strontium tantalum oxide (Sr2Ta2O7) in Fd-3m, No. 227, neutral oxygen vacancy (next to 4 Sr), simulation box of 44 atoms
functional: PBEsol
remark: doubtful: the moment doesn't fit the electron count, so bands are partly filled on this k-mesh
total magnetization of the cell: 1.778 μB
maximum atom-resolved spin moment: 0.099 μB

rock-salt LuSe in Fm-3m, (110) surface, 3.9 Å film
functional: PBE
density of states N(E) averaged over approximately E_F ± 0.2 eV: 0.981 states/eV per atom

(10-10)-oriented α-NaS surface in P-62m, No. 189, 4.4 Å thick
functional: PBE
average nearest-neighbor distance: 2.438 Å
extent of the slab's atomic coordinates along the surface normal: 2.390 Å
shortest nearest-neighbor distance: 2.154 Å

In2SeS in R3m, As substituting for S (site 1 of 2), 1 in 8
functional: r²SCAN+D3(BJ)
calculated largest spacing between adjacent energy levels near the Fermi level: 0.606 eV
calculated energy gap between occupied and unoccupied states: 0.000 eV

ordered TiSi0.5Ge1.5 in C2, No. 5
functional: LDA
density of states N(E) averaged over approximately E_F ± 0.2 eV: 0.344 states/eV per atom

ordered Si0.5Ge0.5 in P3m1, No. 156, neutral germanium on the silicon site (site 1 of 6), simulation box of 48 atoms
functional: LDA
average outward displacement of the defect's nearest neighbors: 0.033 Å
greatest distance moved by any host atom: 0.041 Å

HfTi2N3 in I4/mmm, Zr substituting for Ti, 25% Zr
functional: PBEsol
unit cell dimension a: 3.103 Å
c-axis length: 13.15 Å
average of the 6 shortest interatomic distances from the doping site: 2.208 Å
change in average atomic volume: 4.182 %

ordered BeI0.5Br1.5 in Cm, No. 8
functional: PBE+D3(BJ)
mean separation ⟨d⟩ between bromine and its 2 closest neighbors: 2.190 Å
mean separation ⟨d⟩ between iodine and its 2 closest neighbors: 2.409 Å

hafnium vanadium oxide (HfVO4), thin film exposing the (110) face, thickness ≈ 7 Å, indexed as {100} in the underlying tetragonal cell, S substituted for the outermost O
functional: r²SCAN
total magnetic moment per atom: 0.2 μ_B/atom

GeSi2N4 in Pm, No. 6, neutral nitrogen vacancy (site 1 of 8), simulation box of 28 atoms
functional: SCAN
total magnetization of the cell: 0.958 μB
maximum atom-resolved spin moment: 0.156 μB

ordered Mg0.5Zn0.5O in P3m1, No. 156, lanthanum substitutional on magnesium (site 2 of 2), x_La = 25%
functional: HSE06
remark: doubtful
calculated largest spacing between adjacent energy levels near the Fermi level: 1.551 eV
total magnetization of the cell: 0.932 μB
maximum atom-resolved spin moment: 0.437 μB
measured: Mg0.5Zn0.5O (alloy): band gap 4.5 eV (film)

(001)-oriented Fe surface in Fm-3m, No. 225, 5.1 Å thick
functional: PET-MAD-S 1.6 (machine-learned potential)
surface energy: 3.8 J/m2
measured: Fe (phase not stated): mean surface energy 1.95 J/m² (crystal-vapour)

ordered ZnS0.5Se0.5 in P-4m2, No. 115, manganese substitutional on zinc, x_Mn = 25%
functional: PBEsol
unit cell dimension a: 3.908 Å
c-axis length: 5.520 Å
average of the 4 shortest interatomic distances from the doping site: 2.426 Å
change in average atomic volume: 1.800 %

ordered W0.5Mo0.5Te2 in C2/m, No. 12, 2D sheet, thickness of 3 layers
functional: PBE+D3(BJ)
remark: doubtful
directionally averaged hole effective mass (harmonic mean): 1.703 mₑ

palladium fluoride (PdF4) in I4_1md, No. 109
functional: HSE06
calculated band gap: 2.8 eV

tetradymite-type Sb2SeTe2
functional: PBE+D3(BJ)
unit cell dimension a: 4.188 Å
c-axis length: 29.30 Å
measured: a = 4.178, c = 29.896 Å (rhombohedral tetradymite, 300 K, hexagonal setting, powder XRD)

intermetallic CuBi in P6_3/mmc, No. 194
functional: PBE+D3
density of states N(E) averaged over approximately E_F ± 0.2 eV: 0.410 states/eV per atom
average Fermi velocity: 8.684 10⁵ m/s

scandium indium fluoride (ScInF6) in R-3, No. 148, (10-10) slab, 8.1 Å thick
functional: PBEsol
remark: doubtful: the cells may differ in a second way, such as a distortion that only some of them made, so their differences needn't come from the stated change
calculated band gap: 3.9 eV

manganese nickel fluoride (MnNiF4) in Cmmm, No. 65, neutral manganese vacancy, simulation box of 24 atoms
functional: PBEsol
total magnetization of the cell: 5.001 μB
maximum atom-resolved spin moment: 4.322 μB

Se in P3121
functional: MACE-MPA-0+D3(BJ) (machine-learned potential)
remark: doubtful: it relaxed to a cell whose proportions differ from the given one's by over 8%
volume per atom: 29 A^3/atom
measured: volume 26.10 Å³/atom (diffraction)

zirconium titanium nitride (ZrTi2N3) in C2/m, No. 12, (100) slab, 19.6 Å thick
functional: r²SCAN
workfunction: 2.4 eV

Bi3SbTe4Se2, 2D sheet
functional: HSE06
remark: doubtful: it includes the strain energy of another functional's geometry
mixing enthalpy ΔH_mix with respect to Bi3SbTe6 and Bi3SbSe6 in the same 2D structure: 13.84 meV atom⁻¹

Si2GeC in Cm, No. 8
functional: PET-MAD-S 1.6 (machine-learned potential)
heat of formation: 0.3 eV/atom

trigonal Mg3Sb2, neutral antimony vacancy, 45-atom supercell, Mg-rich conditions
functional: r²SCAN
remark: doubtful
E_form: 1.6 eV

RuCoSi2 in P4/mmm, (110) surface, 4.1 Å film
functional: WC
remark: doubtful: it includes the strain energy of another functional's geometry
surface energy: 1.7 J/m2

PtSTe in P-3m1, Bi substituting for Te, 1 in 8
functional: PBE+D3(BJ)
substitutional energy: 0.2 eV

S in P3_121, No. 152, selenium substitutional, 1 out of 27
functional: PBE
substitutional energy: 0.1 eV

hafnium oxide (HfO2), thin film exposing the (001) face, approximately 8 Å thick, with Si on the outermost Hf sites
functional: PBEsol
ionization energy: 7.3 eV

copper selenide (CuSe) in P4/nmm, No. 129, 2D sheet, 1 monolayer
functional: r²SCAN+D3(BJ)
calculated band gap: 0.0 eV

Ge2SeTe in Cm
functional: r²SCAN
heat of formation: -0.1 eV/atom

CoCu2 in I4/mmm, (001) surface, 16.5 Å film
functional: LDA
density of states N(E) averaged over approximately E_F ± 0.2 eV: 0.933 states/eV per atom
degree of spin polarisation around E_F: -61.11 %
maximum atom-resolved spin moment: 1.496 μB

CuScW2O8 in C2/c
functional: PET-OMAD-S (machine-learned potential)
volume per atom: 11 A^3/atom